Computed values

[PBE] zinc blende cadmium(II) telluride, +2% biaxial strain parallel to (111): average volume per atom = 37 Å^3/atom [expt.: unstrained CdTe (F-43m): volume = 34.01 Å³/atom (diffraction)]
[EAM (force field)] Fe4CoPt5 (No. 123), uniaxial strain ε = -1.5% along [100]: average volume per atom = 13 Å^3/atom
[PBE] hcp Nb (P63/mmc): average volume per atom = 19 Å^3/atom [expt.: Nb (Im-3m): volume = 18.07 Å³/atom (diffraction)]
[SevenNet-l3i5 (machine-learned potential)] BaSr2Zr3O9 (P-3m1): average volume per atom = 15 Å^3/atom
[PBEsol] Hf2CN (No. 166), +1% biaxial strain parallel to (0001): average volume per atom = 12 Å^3/atom
[PBEsol] CoAg (No. 65): average volume per atom = 14 Å^3/atom
[r2SCAN] ordered Si0.5Sn0.5 (No. 166): average volume per atom = 27 Å^3/atom
[Stillinger-Weber (force field)] Cd5S3SeTe (Imm2), at 2 GPa: average volume per atom = 26 Å^3/atom